DFT results

crystal, space group, system, functional, remark, result, expt.
AlB5N6, P-62m, uniaxial [1-100] strain of -3%, PBE+D3(BJ), -, cell parameter a 4.437 angstrom; c 6.440 angstrom; ρ 2.447 g/cc; mean distance to the closest neighbouring atom 1.464 angstrom; minimum distance from B to its nearest neighbors 1.389 angstrom; longest B bond length in the first coordination shell 1.518 angstrom, -
wurtzite InN, -, -, DFT-PBEsol, -, minimum optical phonon frequency ω_min at the Γ point (imaginary modes negative) 83.59 cm^-1, -
A15 AuZr3, Pm-3n, -2% equibiaxial strain in (110), DFT-PBE, -, mean atomic volume 20.6 Å³ per atom, unstrained AuZr3 (Pm-3n): volume 20.64 Å³/atom (diffraction)
AsGaInN, R3m, +2.4% equibiaxial strain in (0001), PET-MAD-S 1.6 (machine-learned potential), -, strain energy 6.058 meV/atom; half-trace of the in-plane stress tensor (compression negative) 2.204 GPa, -
BH8NaO7, P-1, "+2% biaxial strain parallel to (001), zero out-of-plane strain", PBE+D3(BJ), -, mean distance to the closest neighbouring atom 1.154 angstrom; minimum distance from H to its nearest neighbors 0.977 angstrom; longest H bond length in the first coordination shell 0.999 angstrom, -
cubic OSZr, -, -, DFT-r2SCAN, -, calculated lowest direct band-gap energy E_dir 3.521 eV, -
N4Sn3, I-43d, -, RPBE, doubtful, directional harmonic mean hole mass ⟨1/m_h*⟩⁻¹ 2.563 m_e, -
tetragonal BaTiO3, P4mm, at 8 GPa, optB88-vdW, -, mean atomic volume 12.6 Å³ per atom, BaTiO3 (P4mm) at ambient pressure: volume 12.86 Å³/atom (diffraction)
O4SiSn, F-43m, -, rigid-ion Morse (force field), -, mean atomic volume 22.5 Å³ per atom, -
AlGaPSb, P222_1, -, PET-OMAD-S (machine-learned potential), -, relative energy vs. Pmm2 ordering -0.446 meV/atom, -
Fe2Ir3Ni2Pd, Pmm2, -, DFT-PBE, not the ground state, mean atomic volume 13.2 Å³ per atom, -
Ru3Ni, Pmmm, at 7.5 GPa, DFT-PBEsol, -, cell parameter a 2.622 angstrom; lattice parameter b 3.677 angstrom; c 5.145 angstrom; ρ 12.12 g/cc; mean distance to the closest neighbouring atom 2.532 angstrom; minimum distance from Ru to its nearest neighbors 2.491 angstrom, -
Mo4SeTe7, P3m1, -, rev-vdW-DF2, -, mean atomic volume 24.7 Å³ per atom, -
Ga5AlP3As3, Pmm2, -, HSE06@PBE, -, calculated lowest direct band-gap energy E_dir 2.084 eV, -
Bi2Zn3, Pn-3m, -, DFT-PBEsol, doubtful, DOS near E_F (about ±0.2 eV) 0.290 states/eV per atom, -
Sb2SnTe4, -, free-standing 2D crystal, DFT (LDA), -, valence band maximum below the vacuum level 5.06 eV, -